First-principles data

When Ta2PdRh3Al2 (I4mm) is calculated with PET-OMAD-S (machine-learned potential), the heat of formation is -0.8 eV atom⁻¹.
When RuCu3 (I4/mmm) is calculated with DFT (r2SCAN), the heat of formation is 0.3 eV atom⁻¹.
When BaZnSn (P6_3/mmc) is calculated with r²SCAN+SOC, the heat of formation is -0.6 eV atom⁻¹.
When Ti4GeC2P (P-6m2) is calculated with hybrid DFT (HSE06) (remark: doubtful: it includes the strain energy of another functional's geometry), the heat of formation is -1.0 eV atom⁻¹.
When AgZnGaSe3 (Cm) is calculated with DFT (r2SCAN), the heat of formation is -0.6 eV atom⁻¹.
When Sc2Ge (P-3m1) is calculated with revTPSS (remark: doubtful: it includes the strain energy of another functional's geometry), the heat of formation is -0.3 eV atom⁻¹.
We ran DFT (r2SCAN) on LaBiO2Br2 (P4mm) and found that its heat of formation is -2.3 eV atom⁻¹.
We ran DFT (r2SCAN) on VPt2 (I4/mmm) and found that its heat of formation is -0.5 eV atom⁻¹. As measured, VPt2 (Immm) has a formation enthalpy of -111.6 kJ/mol (direct synthesis calorimetry at 1473 K).
We ran DFT (PBEsol) on IrAl6Si2 (P-62m) and found that its heat of formation is -0.3 eV atom⁻¹.
When K2MgCdAs2 (P-4m2) is calculated with vdW-DF-C09, the heat of formation is -0.6 eV atom⁻¹.
We ran DFT (r2SCAN) on In2AlP3 (Cm) and found that its heat of formation is -0.1 eV atom⁻¹.
We ran optB88-vdW on Sn2Ge3SeTe4 (R3m) (remark: doubtful: it includes the strain energy of another functional's geometry) and found that its heat of formation is -0.2 eV atom⁻¹.
When hexagonal dilithium peroxide is calculated with DFT-LDA, the heat of formation is -1.7 eV atom⁻¹. Measurements on it find a formation enthalpy of -634.3 kJ/mol for Li2O2 (298.15 K).
When TiOsIrAl (F-43m) is calculated with PET-OMAD-S (machine-learned potential), the heat of formation is -0.8 eV atom⁻¹.
We ran optB88-vdW on Ag2CdGeS2Te2 (Fmm2) (remark: doubtful: it includes the strain energy of another functional's geometry) and found that its heat of formation is -0.2 eV atom⁻¹.
When Cu2TeCl6 (R-3) is calculated with BEEF-vdW, the heat of formation is -0.6 eV atom⁻¹.
We ran TM on BaMgPt2Al (I-4m2) and found that its heat of formation is -0.7 eV atom⁻¹.
We ran MS-B86bl on BaAlSiN3 (P2_1) and found that its heat of formation is -1.1 eV atom⁻¹.
When AgBTe2 (I-42d) is calculated with hybrid DFT (HSE06), the heat of formation is 0.1 eV atom⁻¹.
We ran DFT (r2SCAN) on MnCo2Pt (P4/mmm) and found that its heat of formation is -0.2 eV atom⁻¹.
When AlTe (aluminium monotelluride) (Fmm2) is calculated with PET-MAD-S 1.6 (machine-learned potential) (remark: doubtful: it includes the strain energy of another functional's geometry), the heat of formation is -0.5 eV atom⁻¹.
We ran DFT (PBEsol) on Hg2Mg3S5 (R3m) and found that its heat of formation is -0.9 eV atom⁻¹.
We ran PET-MAD-S 1.6 (machine-learned potential) on Hg3STeSe (P2_1) and found that its heat of formation is -0.2 eV atom⁻¹.
We ran vdW-DF2 on V2Pd5Pt (I4/mmm) (remark: not the ground state) and found that its heat of formation is -0.2 eV atom⁻¹.